First-principles data

When AlCu$_2$PdPt$_2$Ti$_3$ (space group Amm2) is calculated with DFT-PBEsol, the lowest optical phonon frequency at Γ (imaginary shown as negative) is 70.55 cm^-1. We ran DFT-r2SCAN on Al$_8$YZr$_3$ (space group R3m) (remark: doubtful) and found that its e-ph resistivity at 300 K (I ∥ ab) is 35.47 μΩ cm, its phonon contribution to the c-axis resistivity at 300 K is 32.45 μΩ cm, its EPC constant λ is 0.134 and its electron mean free path (EMFP) at 300 K is 10.04 nm. When Ir$_3$LaPt$_2$ (space group P6/mmm) (fixed LaIr$_3$Ni$_2$ cell) is calculated with DFT-HSE06, the density of states within about 0.2 eV of the Fermi energy is 0.542 states/eV per atom. We ran optB88-vdW on Nb$_2$ScSi$_2$ (space group P4/mbm) and found that its formation energy from the elements is -0.64 eV per atom. When Cd$_3$Hg$_3$S$_2$Se$_2$Te$_2$ (space group Cm) is calculated with DFT-PBEsol, the atomic volume is 29.1 Å^3/atom. When BaO$_6$Sr$_5$ (space group P$\bar{6}$2m) is calculated with MACE-MPA-0 (machine-learned potential), the polycrystalline shear wave velocity is 2.764 km s⁻¹ and the θ$_D$ from the mean sound velocity is 348.1 K. When LaPtSb (space group I4$_1$md) is calculated with DFT (LDA), the density of states within about 0.2 eV of the Fermi energy is 0.567 states/eV per atom. When B$_4$VW (space group Immm) is calculated with PET-OMat-S (machine-learned potential), the Hill shear modulus is 177.4 GPa, the polycrystalline Young's modulus (Hill) is 437.2 GPa, the ν$_H$ is 0.232, the polycrystalline longitudinal sound velocity is 7.451 km s⁻¹, the polycrystalline shear wave velocity is 4.401 km s⁻¹ and the θ$_D$ from the mean sound velocity is 714.1 K. We ran optPBE-vdW on InAl5As6 (space group C222) and found that its hole effective mass m$_h$* harmonically averaged over directions is 0.246 m_e. We ran revTPSS on Pd9In2Sn (space group P-3m1) (remark: doubtful: it includes the strain energy of another functional's geometry) and found that its ΔE$_{mix}$ vs. Pm$\bar{3}$m Pd$_3$Sn and Pm$\bar{3}$m Pd$_3$In is 0.570 meV per atom. When face-centered cubic Au is calculated with MS2, the atomic volume is 17.2 Å^3/atom. In the lab, it shows a volume of 16.88 Å³/atom (293 K, diffraction). When Ga$_2$GeS (space group R$\bar{3}$m) (fixed Sc$_2$GeS cell) is calculated with DFT-HSE06, the calculated bandgap is 0.00 eV. When AsBiTe$_3$ (space group P2$_1$/m) is calculated with DFT-PBEsol, the theoretical density is 6.941 g cm⁻³, the average nearest-neighbor distance ⟨d$_{NN}$⟩ is 2.900 Å, the unit-cell parameter a is 7.078 Å, the unit-cell edge length b is 4.156 Å, the c-axis lattice parameter is 11.00 Å and the interaxial angle β in the conventional cell is 99.68 deg. We ran PBE0 on Bi$_2$O$_2$Se (space group I4/mmm) (under 7.5 GPa) and found that its calculated bandgap is 1.90 eV. When Fe4Al3Si (space group P4/mmm) is calculated with DFT-HSE06 (remark: doubtful: it relaxed to a cell whose proportions differ from the given one's by over 8%), the density of states within about 0.2 eV of the Fermi energy is 0.219 states/eV per atom, the spin polarization around the Fermi energy is -18.58 % and the largest on-site spin moment is 2.956 μ_B. When Ge$_2$LuO$_7$Sc (space group C2) is calculated with SevenNet-l3i5 (machine-learned potential), the formation energy from the elements is -2.60 eV per atom. When GeMoP (space group P4/nmm) is calculated with DFT-r2SCAN, the theoretical density is 7.311 g cm⁻³, the average nearest-neighbor distance ⟨d$_{NN}$⟩ is 2.509 Å, the unit-cell parameter a is 3.450 Å, the c-axis lattice parameter is 7.618 Å and the average Mo-site bond length (9 nearest neighbors) is 2.641 Å. When Pd$_4$W (space group I4/m) (fixed WNi$_4$ cell) is calculated with DFT-PBEsol, the e-ph resistivity at 300 K (I ∥ ab) is 9.351 μΩ cm, the phonon contribution to the c-axis resistivity at 300 K is 8.528 μΩ cm, the EPC constant λ is 0.203 and the electron mean free path (EMFP) at 300 K is 12.63 nm. When As$_2$CdHgSb$_2$ (space group Pm) is calculated with WC (remark: doubtful: it includes the strain energy of another functional's geometry), the ΔE$_{mix}$ vs. R3m HgSbAs and R3m CdSbAs is 3.442 meV per atom. We ran HSE06+D3(BJ) on LaY2F3At6 (space group Cm) and found that its calculated bandgap is 2.83 eV. When Ge$_2$Ru (space group C2/m) (-1% axial strain in the [100] direction) is calculated with DFT-r2SCAN, the density of states within about 0.2 eV of the Fermi energy is 0.207 states/eV per atom, the elastic strain energy is 1.548 meV per atom and the uniaxial stress (tension positive) is -3.016 GPa. We ran MACE-MPA-0 (machine-learned potential) on Ca$_2$O$_4$Si (space group P2$_1$/m) and found that its Hill shear modulus is 38.65 GPa, its polycrystalline Young's modulus (Hill) is 102.4 GPa, its total energy with respect to the Pnma structure is 37.48 meV per atom, its ν$_H$ is 0.325, its polycrystalline longitudinal sound velocity is 7.024 km s⁻¹ and its polycrystalline shear wave velocity is 3.575 km s⁻¹. As measured, Ca2O4Si (phase not stated) has a Young's modulus of 140 GPa. We ran PET-MAD-S 1.6 (machine-learned potential) on CGaTa$_2$ (space group R$\bar{3}$m) and found that its lowest optical phonon frequency at Γ (imaginary shown as negative) is 96.99 cm^-1. We ran PET-OMAD-S (machine-learned potential) on CdPbSe$_3$Sn (space group P3m1) and found that its Hill shear modulus is 22.96 GPa, its polycrystalline Young's modulus (Hill) is 60.47 GPa, its c$_{11}$ is 81.83 GPa, its c$_{12}$ is 39.58 GPa, its c$_{13}$ is 43.19 GPa and its c$_{33}$ is 79.96 GPa.